Computed values

monoclinic Cd4Hg6TeS3Se6 [Pm, no. 6] | MACE-MPA-0 (machine-learned potential) | shear modulus (Hill average) 12.85 GPa | Young's modulus (Hill average) 34.80 GPa | Poisson's ratio (Hill average) 0.354 | longitudinal speed of sound in a polycrystal 2.961 km/s | transverse speed of sound in a polycrystal 1.409 km/s | elastic Debye temperature 151.6 K
HgCd3S3Te [R3m] | PET-MAD-S 1.6 (machine-learned potential) | shear modulus (Hill average) 14.96 GPa | Young's modulus (Hill average) 41.00 GPa | elastic constant C11 77.69 GPa | elastic constant C12 42.41 GPa | elastic constant C13 37.97 GPa | elastic constant C33 82.81 GPa
orthorhombic MgHg4Zn2Se7 (magnesium mercury zinc selenide) [Imm2, no. 44] | SevenNet-l3i5+D3(BJ) (machine-learned potential) | shear modulus (Hill average) 13.36 GPa | Young's modulus (Hill average) 36.87 GPa | Poisson's ratio (Hill average) 0.379 | longitudinal speed of sound in a polycrystal 3.221 km/s | transverse speed of sound in a polycrystal 1.420 km/s | elastic Debye temperature 159.0 K
AlNb3 [Immm] | MACE-MPA-0 (machine-learned potential) | shear modulus (Hill average) 57.75 GPa | Young's modulus (Hill average) 155.2 GPa | Poisson's ratio (Hill average) 0.344 | longitudinal speed of sound in a polycrystal 5.808 km/s | transverse speed of sound in a polycrystal 2.836 km/s | elastic Debye temperature 364.1 K [experiment: AlNb3 (Pm-3n): Debye temperature = 283 K (calorimetric, low-temperature specific heat); AlNb3 (phase not stated): longitudinal speed of sound = 5.64 km/s (polycrystal, 4.2 K)]
Cd2Zn4S5Te [P3] | PET-OMAD-S (machine-learned potential) | shear modulus (Hill average) 25.33 GPa | Young's modulus (Hill average) 67.22 GPa | elastic constant C11 100.6 GPa | elastic constant C12 50.92 GPa | elastic constant C13 40.53 GPa | elastic constant C33 118.0 GPa
Co2Pt2Cu [Imm2] | EAM (force field) | shear modulus (Hill average) 53.99 GPa | Young's modulus (Hill average) 148.2 GPa | Poisson's ratio (Hill average) 0.373 | longitudinal speed of sound in a polycrystal 4.203 km/s | transverse speed of sound in a polycrystal 1.893 km/s | elastic Debye temperature 273.2 K
Ca4As2ClI [R-3m] | PET-OMat-S+D3(BJ) (machine-learned potential) | shear modulus (Hill average) 21.97 GPa | Young's modulus (Hill average) 54.64 GPa | elastic constant C11 71.28 GPa | elastic constant C12 23.05 GPa | elastic constant C13 20.77 GPa | elastic constant C33 51.83 GPa
rhombohedral CaBi2SnO6 (calcium bismuth tin oxide) [R3, no. 146] | SevenNet-l3i5 (machine-learned potential) | shear modulus (Hill average) 29.38 GPa | Young's modulus (Hill average) 78.42 GPa | elastic constant C11 142.3 GPa | elastic constant C12 93.35 GPa | elastic constant C13 42.60 GPa | elastic constant C33 101.2 GPa
trigonal Rh2Ga2Sn intermetallic [P-3m1, no. 164] | PET-OMAD-S (machine-learned potential) | shear modulus (Hill average) 33.84 GPa | Young's modulus (Hill average) 93.84 GPa | elastic constant C11 198.7 GPa | elastic constant C12 103.9 GPa | elastic constant C13 99.64 GPa | elastic constant C33 238.6 GPa
tetragonal ZrNbGa intermetallic [I4/mmm, no. 139] | PET-OMAD-S (machine-learned potential) | shear modulus (Hill average) 38.56 GPa | Young's modulus (Hill average) 104.7 GPa | elastic constant C11 143.1 GPa | elastic constant C12 130.9 GPa | elastic constant C13 80.57 GPa | elastic constant C33 233.4 GPa
rhombohedral BaNiTe2O8 [R-3, no. 148] | SevenNet-0 (machine-learned potential) | shear modulus (Hill average) 14.77 GPa | Young's modulus (Hill average) 39.47 GPa | elastic constant C11 83.54 GPa | elastic constant C12 41.57 GPa | elastic constant C13 24.90 GPa | elastic constant C33 41.90 GPa
CoPS [P213] | DFT-r2SCAN | shear modulus (Hill average) 139.2 GPa | Young's modulus (Hill average) 323.4 GPa | elastic constant C11 396.3 GPa | elastic constant C12 40.98 GPa | elastic constant C44 118.2 GPa
tetragonal Cu6AlGe (copper aluminum germanide) [P4/mmm, no. 123] | PET-OMat-S (machine-learned potential) | shear modulus (Hill average) 37.64 GPa | Young's modulus (Hill average) 102.6 GPa | elastic constant C11 149.1 GPa | elastic constant C12 114.9 GPa | elastic constant C13 110.5 GPa | elastic constant C33 150.9 GPa
tetragonal Pb3Hg2S5 (lead mercury sulfide) [I4/mmm, no. 139] | DFT-PBEsol | shear modulus (Hill average) 26.47 GPa | Young's modulus (Hill average) 69.43 GPa | elastic constant C11 83.20 GPa | elastic constant C12 48.61 GPa | elastic constant C13 38.66 GPa | elastic constant C33 143.4 GPa
monoclinic LaPd4Al3 intermetallic [C2/m, no. 12] | PET-OMat-S (machine-learned potential) | shear modulus (Hill average) 37.23 GPa | Young's modulus (Hill average) 99.53 GPa | Poisson's ratio (Hill average) 0.337 | longitudinal speed of sound in a polycrystal 4.506 km/s | transverse speed of sound in a polycrystal 2.236 km/s | elastic Debye temperature 285.1 K
orthorhombic Sc2AsSe [Pmmn, no. 59] | PET-MAD-S 1.6 (machine-learned potential) | shear modulus (Hill average) 52.20 GPa | Young's modulus (Hill average) 128.7 GPa | Poisson's ratio (Hill average) 0.233 | longitudinal speed of sound in a polycrystal 5.513 km/s | transverse speed of sound in a polycrystal 3.252 km/s | elastic Debye temperature 391.9 K
orthorhombic Sc5TiZn6 intermetallic [Immm, no. 71] | MACE-MPA-0 (machine-learned potential) | shear modulus (Hill average) 39.84 GPa | Young's modulus (Hill average) 99.01 GPa | Poisson's ratio (Hill average) 0.242 | longitudinal speed of sound in a polycrystal 4.788 km/s | transverse speed of sound in a polycrystal 2.791 km/s | elastic Debye temperature 351.8 K
tetragonal In2AlP2As [I4/mmm, no. 139] | PET-OMAD-S (machine-learned potential) | shear modulus (Hill average) 37.92 GPa | Young's modulus (Hill average) 98.45 GPa | elastic constant C11 127.1 GPa | elastic constant C12 79.99 GPa | elastic constant C13 34.59 GPa | elastic constant C33 178.7 GPa
orthorhombic Ba5Bi4 intermetallic [Cmce, no. 64] | SevenNet-0+D3(BJ) (machine-learned potential) | shear modulus (Hill average) 7.62 GPa | Young's modulus (Hill average) 20.71 GPa | Poisson's ratio (Hill average) 0.359 | longitudinal speed of sound in a polycrystal 2.294 km/s | transverse speed of sound in a polycrystal 1.076 km/s | elastic Debye temperature 103.2 K
orthorhombic MnFe3PtNi3 intermetallic [Imm2, no. 44] | PET-OMat-S (machine-learned potential) | shear modulus (Hill average) 77.72 GPa | Young's modulus (Hill average) 196.9 GPa | Poisson's ratio (Hill average) 0.266 | longitudinal speed of sound in a polycrystal 4.874 km/s | transverse speed of sound in a polycrystal 2.750 km/s | elastic Debye temperature 397.9 K
tetragonal SmCoGe (samarium cobalt germanide) [P4/nmm, no. 129] | PET-OMat-S (machine-learned potential) | shear modulus (Hill average) 35.02 GPa | Young's modulus (Hill average) 90.07 GPa | elastic constant C11 130.9 GPa | elastic constant C12 17.11 GPa | elastic constant C13 60.66 GPa | elastic constant C33 92.28 GPa
monoclinic NaHTe [P2_1/m, no. 11] | DFT-r2SCAN | shear modulus (Hill average) 7.08 GPa | Young's modulus (Hill average) 18.47 GPa | Poisson's ratio (Hill average) 0.304 | longitudinal speed of sound in a polycrystal 2.687 km/s | transverse speed of sound in a polycrystal 1.427 km/s
monoclinic RuNi2Cu3 intermetallic [Pm, no. 6] | MACE-MPA-0 (machine-learned potential) | shear modulus (Hill average) 75.04 GPa | Young's modulus (Hill average) 197.1 GPa | Poisson's ratio (Hill average) 0.313 | longitudinal speed of sound in a polycrystal 5.413 km/s | transverse speed of sound in a polycrystal 2.824 km/s | elastic Debye temperature 410.5 K
trigonal SrVAsO6 [P312, no. 149] | PET-MAD-S 1.6 (machine-learned potential) | shear modulus (Hill average) 49.69 GPa | Young's modulus (Hill average) 130.7 GPa | elastic constant C11 257.2 GPa | elastic constant C12 126.1 GPa | elastic constant C13 61.15 GPa | elastic constant C33 134.9 GPa